Within HSE06 hybrid DFT, CuGaSnSe4 (I-4) is found to have a V/N of 25 A^3/atom. Within PET-MAD-S 1.6 (machine-learned potential), HfIrIn5 (P4/mmm, no. 123) is found to have a G_VRH of 29.44 GPa, a VRH Young's modulus of 79.48 GPa, an elastic stiffness constant C11 of 135.7 GPa, an elastic stiffness constant C12 of 54.68 GPa, an elastic stiffness constant C13 of 70.28 GPa and an elastic stiffness constant C33 of 133.9 GPa. Within r2SCAN meta-GGA, TaNbW4 (C2/m, no. 12) is found to have a V/N of 17 A^3/atom. Within revM06, H4CrO2I2 (Pmna, no. 53) (pressurized to 2.5 GPa) is found to have an E_onset (α = 10 μm⁻¹) of 5.038 eV, a power reflection coefficient at 589 nm of 8.488 %, an optical constant n at 589 nm of 1.822, an extinction coefficient κ (λ = 589 nm) of 0.000, an optical constant n at 193 nm of 2.021 and an extinction coefficient κ (λ = 193 nm) of 0.111. sodium hexafluorotantalate (Fm-3m, no. 225) ((111) in-plane biaxial strain of +1%) was studied in r2SCAN meta-GGA, where its strain energy equals 0.005 meV atom⁻¹ and its ⟨σ∥⟩ (tension positive) equals 0.233 GPa. Within PET-MAD-S 1.6+D3(BJ) (machine-learned potential), Ca3AsBrCl2 (P4/mmm, no. 123) (remark: without LO-TO splitting) is found to have a maximum zone-center phonon frequency (no LO-TO splitting) of 262 cm⁻¹. Within PBEsol+DMFT, Sr6FeCoC8 (P-1, no. 2) (in the Ba6FeCoC8 lattice) is found to have a largest lasting magnetic moment of any d shell in the paramagnetic regime of 1.213 μ_B, a largest instantaneous d-electron local moment of 1.822 μ_B and a quasiparticle mass enhancement of 2.275. MnFe8Ni3 (Pmmm) was studied in HSE06 hybrid DFT (remark: doubtful), where its V/N equals 13 A^3/atom. cyclohexasulfur (sulfur) (pressurized to 1 GPa) was studied in PET-OMAD-S+D3(BJ) (machine-learned potential), where its lowest ω_opt(Γ) (< 0 if imaginary) equals 120.1 cm⁻¹. PdInSn4 (P4/mmm) was studied in r2SCAN+SOC, where its V/N equals 26 A^3/atom. Within DFT-LDA, FeNb2S6 (Cm, no. 8) (+1.6% uniaxial strain parallel to [010]) is found to have a calculated band gap of 1.1 eV. GeCu2O4 (C2/c, no. 15) was studied in HSE06 hybrid DFT, where its calculated lowest direct band-gap energy E_dir equals 3.856 eV and its largest local magnetic moment (spin contribution) equals 0.738 μ_B. As measured, GeCu2O4 (I41/amd) has an ordered moment of 0.89 μB (for Cu, 2 K, neutron powder diffraction).